DFT results

According to DFT-LDA, CuZnAlP2 [Pmmm] has a volume of 16.9 Å³ per atom. According to MACE-MPA-0+D3(BJ) (machine-learned potential), monoclinic Lu1 O8 Ta2 Y1 [P2] (at 4.5 GPa) has a volume of 11.7 Å³ per atom. According to PET-OMAD-S (machine-learned potential), B3NP2 [P3m1] has a volume of 9.7 Å³ per atom. According to DFT-LDA, B2 CoAl [Pm-3m] (at 20 GPa) has a volume of 10.1 Å³ per atom. At the PET-MAD-S 1.6 (machine-learned potential) level, orthorhombic ordered Hf<sub>0.25</sub>Ti<sub>0.75</sub>Si [Pmmm] (+0.5% biaxial strain in the (001) plane) shows a volume of 15.3 Å³ per atom. According to DFT (PBE), orthorhombic bismuth orthoniobate (BiNbO<sub>4</sub>) [Pmn2<sub>1</sub>] has a volume of 18.0 Å³ per atom. Measurements on BiNbO4 (P-1) find a volume of 13.55 Å³/atom (diffraction). At the PET-OMat-S (machine-learned potential) level, h-TiAl<sub>2</sub> (-1.5% biaxial strain in the (001) plane) shows a volume of 15.6 Å³ per atom. Experimentally, unstrained TiAl2 (Cmmm) has a volume of 16.09 Å³/atom (diffraction). According to DFT (PBE), cubic boron monoarsenide [F-43m] has a volume of 14.0 Å³ per atom. When it is measured, the volume is 13.63 Å³/atom (diffraction). According to DFT (PBEsol), trigonal Cs1 O7 Pb2 Rb1 Sn2 [P3] (+2% uniaxial strain along [1-100]) (remark: doubtful: the cells may differ in a second way, such as a distortion that only some of them made, so their differences needn't come from the stated change) has a volume of 22.0 Å³ per atom. At the SevenNet-0 (machine-learned potential) level, spinel zinc gallium oxide shows a volume of 10.8 Å³ per atom. According to SevenNet-0 (machine-learned potential), cotunnite-type strontium dihydride (-2.4% biaxial strain in the (001) plane) has a volume of 14.5 Å³ per atom. When unstrained SrH2 (Pnma) is measured, the volume is 14.93 Å³/atom (293 K, diffraction). At the PW91 level, AlVO4 [I-4m2] (+0.5% biaxial strain in the (100) plane) shows a volume of 10.5 Å³ per atom. According to rev-vdW-DF2, tetragonal zirconium monosulfide (ZrS) [P4/nmm] (-2.25% biaxial strain in the (001) plane) has a volume of 17.6 Å³ per atom. In the lab, unstrained ZrS (P4/nmm) shows a volume of 19.88 Å³/atom (diffraction). At the PET-OMat-S (machine-learned potential) level, rhombohedral C2 Si1 W1 [R3m] shows a volume of 11.7 Å³ per atom. At the SevenNet-l3i5 (machine-learned potential) level, monoclinic O6 Si2 Ti1 [C2] shows a volume of 15.5 Å³ per atom. At the SevenNet-l3i5 (machine-learned potential) level, rocksalt nickel monoxide (remark: not the ground state) shows a volume of 9.4 Å³ per atom. When it is measured, the volume is 9.11 Å³/atom (diffraction).